Calculated properties

Within r²SCAN+rVV10, WTc₂Ga in Fm3̄m, No. 225 is found to have a volume of 14 Å³ per atom.
Within r²SCAN, Ti3Nb2Ge3 in P3 is found to have a volume of 16 Å³ per atom.
Mo₂BC in Cmcm, No. 63 was studied in r²SCAN, where its volume equals 10 Å³ per atom.
Within r²SCAN, Lu₅Pt₂In in I4/mcm, No. 140 is found to have a volume of 24 Å³ per atom.
Within r²SCAN, ordered Cs₀.₅Li₁.₅O in C2/m, No. 12 is found to have a volume of 14 Å³ per atom.
SrNiGa₃ in I4mm, No. 107 was studied in r²SCAN, where its volume equals 19 Å³ per atom.
Within PBEsol, TaVO5 in P4/nmm is found to have a volume of 13 Å³ per atom. When TaVO5 (Pnma) is measured, the volume is 16.19 Å³/atom (diffraction).
Within r²SCAN, YbCu₂ in P6₃/mmc, No. 194 is found to have a volume of 16 Å³ per atom. When YbCu2 (Imma) is measured, the volume is 18.22 Å³/atom (diffraction).
LiMg2AlO4 in Cmmm was studied in r²SCAN, where its volume equals 9 Å³ per atom.
Within r²SCAN, Nd₈CdS₉F₈ in I4/mmm, No. 139 is found to have a volume of 18 Å³ per atom.
Within PBE, CsOs₂P₂ in I4/mmm, No. 139 is found to have a volume of 23 Å³ per atom.
Within r²SCAN+rVV10, anti-CdCl2-type Cs₂O is found to have a volume of 32 Å³ per atom. As measured, Cs2O (R-3m) has a volume of 33.10 Å³/atom (diffraction).
Within r²SCAN, KPbBiF₆ in P6̄, No. 174 is found to have a volume of 15 Å³ per atom.
YRhZn in Pnma, No. 62 was studied in r²SCAN+rVV10, where its volume equals 18 Å³ per atom.
Within r²SCAN, Co₃Se₈ in R3̄, No. 148 is found to have a volume of 18 Å³ per atom.
Li2Ce4N4Se3 in R-3m was studied in r²SCAN+rVV10, where its volume equals 18 Å³ per atom.